Computed values

| formula | space group | system | method | volume [Å3/atom] | measured |
|---|---|---|---|---|---|
| NaS | F-43m | - | PBE | 31.9 | NaS (R-3m): volume = 26.23 Å³/atom (diffraction) |
| Al7GaN4P4 | Pm | at 4 GPa | PBEsol | 14.5 | - |
| Ag2PbSnTe4 | I-4 | (001) in-plane biaxial strain of +1.6% | PBEsol | 35.9 | - |
| BSi2Ta | P3m1 | - | PBEsol | 13.6 | - |
| Al2GaP3 | P3m1 | - | PBEsol | 20.4 | - |
| ordered Ge0.2Si0.8 | R-3m | uniaxially strained by +1.5% along [1-100] | PET-MAD-S 1.6 (machine-learned potential) | 20.8 | - |
| L10 GaTi | - | - | PBE | 15.8 | - |
| C3HfTaW | Imm2 | - | PBE | 11.3 | - |
| rock salt InSb | Fm-3m | - | PBEsol | 27.5 | InSb (F-43m): volume = 33.98 Å³/atom (diffraction) |
| Ag2Co2MgMn | P2_1/m | uniaxially strained by -2.25% along [001] | PBEsol | 13.8 | - |
| Cd4MgTe6Zn | Cm | (001) in-plane biaxial strain of +1% | PBE | 35.1 | - |
| AuNiSn8 | C222 | - | LDA | 22.9 | - |
| fcc Al | - | uniaxially strained by +2% along [111] | EAM (force field) | 16.5 | unstrained Al (Fm-3m): volume = 16.60 Å³/atom (diffraction) |
| VMn3O8 | R-3m | +0.75% uniaxial strain along [11-20] | PBE+D3(BJ) | 11.0 | - |
| rhombohedral S2W | - | (10-10) in-plane biaxial strain of +2% | SevenNet-l3i5+D3(BJ) (machine-learned potential) | 17.8 | unstrained S2W (R3m): volume = 17.74 Å³/atom (diffraction) |
| Hg | P6/mmm | uniaxially strained by +0.8% along [0001] | r2SCAN | 27.5 | unstrained Hg (P21/c): volume = 45.13 Å³/atom (diffraction) |